1. β-cristobalite-type GeO2 (I-42d), +3% biaxial strain in the (001) plane: evGW@r2SCAN theoretical band gap 7.86 eV; vs experimental value: unstrained GeO2 (rutile, P42/mnm): band gap 4.68 eV (10 K, optical absorption)
2. BaAg2SiSe4 (I-42m): r2SCAN+rVV10 theoretical band gap 0.67 eV; vs experimental value: band gap 1.83 eV (tetragonal)
3. W4SeTe7 (Cm), +1.6% uniaxial strain along [001], other dimensions held: DFT-HSE06 theoretical band gap 1.11 eV
4. rock-salt RaS: HISS+SOC theoretical band gap 3.45 eV
5. zinc tin fluoride (ZnSnF6) (R-3), +3% (0001) biaxial strain: TASK theoretical band gap 5.98 eV
6. La4Ga2Al4SnGe (Imm2): DFT-HSE06 theoretical band gap 0.00 eV
7. AuGaTe2 (P1): HSE06+D3(BJ) theoretical band gap 0.37 eV
8. AlTe (R-3m), started as R-3m: HSE06+D3(BJ) theoretical band gap 1.60 eV
9. LaAuSe2 (C2/m): DD-PBE0 theoretical band gap 1.88 eV
10. BaSrFeTaO6 (F-43m): PBE0 (remark: not the ground state) theoretical band gap 3.58 eV
11. CdSn3TeSSe2 (Amm2): MGGAC theoretical band gap 0.00 eV
12. barium strontium magnesium phosphide (Ba3SrMg2P4) (Cm): evGW@r2SCAN theoretical band gap 1.79 eV